GGA-PBE gives Ga3PSb2 (P3m1) (on the lattice of Ga3AsSb2) a DOS within ~0.2 eV of E$_F$ of 0.061 states/eV per atom.

HSE06@PBE predicts that Cd4Se2STe (Pmm2) (+3% uniaxial strain along [100], other dimensions held) has a computed band-gap energy of 1.1 eV.

PET-OMat-S (machine-learned potential) gives rhombohedral AsCd$_2$I (R3m) (pressurized to 2 GPa) a volume per atom of 33 Å³/atom.

GGA-PBEsol gives TiCuSn (P63mc) a density ρ of 7.778 g/cm3, an average nearest-neighbor distance of 2.627 Å, an a-axis lattice constant of 4.356 Å, a unit-cell parameter c of 5.980 Å and an average distance from the Ti site to its 14 nearest neighbors of 2.937 Å. Experiment gives TiCuSn (P63mc) a = 4.397, c = 6.017 Å (powder).

PET-OMAD-S (machine-learned potential) gives In5GaP6 (P31m) a volume per atom of 24 Å³/atom.

GGA-PBE gives β-lithium phosphate (-0.75% biaxial strain parallel to (100)) a computed smallest valence-to-conduction band gap at the same k-point of 6.097 eV. Experiment gives unstrained Li3PO4 (γ, Pnma) a band gap of 8.0 eV (single crystal).

GGA-PBEsol gives orthorhombic Al$_2$As$_3$In$_4$N$_3$ (Pmm2) (-3% biaxial strain parallel to (001)) an a-axis lattice constant of 3.517 Å, a unit-cell parameter b of 3.798 Å, a unit-cell parameter c of 16.86 Å, a density ρ of 5.752 g/cm3, an average nearest-neighbor distance of 2.213 Å and a shortest As nearest-neighbour distance of 2.414 Å.

PET-OMAD-S (machine-learned potential) gives rhombohedral HgN$_2$Si (R3m) (remark: without LO-TO splitting) a highest-frequency Γ mode without LO–TO splitting of 1046 cm-1.

GGA-PBE gives orthorhombic ordered Cd$_{0.5}$Zn$_{0.5}$S$_{0.5}$Se$_{0.5}$ (Pmm2) (ε$_{biax}$ = +1.6% in the (001) plane, all other strains zero) a m$_e$* of 0.10 m₀.

GGA-PBEsol predicts that monoclinic Ni$_5$Pd$_3$Si$_8$ (Cm) (remark: doubtful: it includes the strain energy of another functional's geometry) has an E$_f$ of -0.5 eV/atom.

GGA-PBEsol gives rock-salt scandium nitride (Fm$\bar{3}$m) (pressurized to 20 GPa) a volume per atom of 10 Å³/atom. Experimentally, ScN (Fm-3m) at ambient pressure has a volume of 11.39 Å³/atom (diffraction).

PW91 predicts that a two-dimensional structure of NbO$_2$ (niobium dioxide) (uniaxial strain of -0.8% parallel to the shortest primitive vector) (remark: doubtful: the cells may differ in a second way, such as a distortion that only some of them made, so their differences needn't come from the stated change) has a DOS within ~0.2 eV of E$_F$ of 0.529 states/eV per atom.

LDA predicts that rock-salt HfN (Fm-3m) has a DOS within ~0.2 eV of E$_F$ of 0.310 states/eV per atom and an average Fermi velocity of 10.79 10⁵ m/s.

LDA gives monoclinic ordered Sc$_{0.5}$Al$_{0.5}$N (C2/m) (-0.8% biaxial strain parallel to (010)) a volume per atom of 10 Å³/atom.

PET-OMat-S (machine-learned potential) gives rhombohedral LiTe$_2$Y (R$\bar{3}$m) a shear modulus (VRH average) of 19.08 GPa, an E$_{Hill}$ of 47.75 GPa, an elastic constant C$_{11}$ of 67.32 GPa, an elastic constant C$_{12}$ of 18.90 GPa, an elastic constant C$_{13}$ of 17.21 GPa and an elastic constant C$_{33}$ of 49.85 GPa.

PET-OMat-S (machine-learned potential) gives rhombohedral ordered In$_{0.6}$Al$_{0.4}$As$_{0.4}$Sb$_{0.6}$ (R3m) a volume per atom of 31 Å³/atom.

GGA-PBE predicts that Si7C (P-43m) has a DOS within ~0.2 eV of E$_F$ of 0.047 states/eV per atom.

LDA predicts that hexagonal ordered Pd$_2$In$_{0.5}$Ga$_{0.5}$ (P$\bar{6}$m2) has a density ρ of 11.30 g/cm3, an average nearest-neighbor distance of 2.572 Å, an a-axis lattice constant of 4.352 Å, a unit-cell parameter c of 5.465 Å and an average distance from the Pd site to its first coordination shell of 2.798 Å.

r²SCAN gives chalcopyrite silver indium selenide (I$\bar{4}$2d) a volume per atom of 28 Å³/atom. As measured, it has a volume of 27.00 Å³/atom (diffraction).

GFN1-xTB (tight binding) gives a two-dimensional structure of ordered W$_{0.5}$Mo$_{0.5}$Se$_2$ (uniaxial strain of +0.75% in the sheet plane, transverse to the shortest primitive vector) a total energy per atom referenced to zero strain of 0.488 meV per atom and a σ$_{2D}$ (uniaxial, tensile positive) of 0.647 N/m.

PET-OMat-S (machine-learned potential) predicts that cubic Laves phase Pd$_2$Sr has a volume per atom of 21 Å³/atom. Experimentally, it has a volume of 19.97 Å³/atom (diffraction).

GGA-PBE gives cubic Be$_2$C (beryllium carbide) (Fm$\bar{3}$m) (-1.5% uniaxial strain parallel to [111]) a directionally averaged hole effective mass (harmonic mean) of 0.298 m₀.

PW91 predicts that trigonal Au$_3$Cu$_5$Sb$_8$ (P$\bar{3}$m1) (remark: doubtful: it includes the strain energy of another functional's geometry) has an E$_f$ of 0.0 eV/atom.

GGA-PBE predicts that Mo6Cr7 (R-3m) has a bulk elastic modulus of 255 GPa.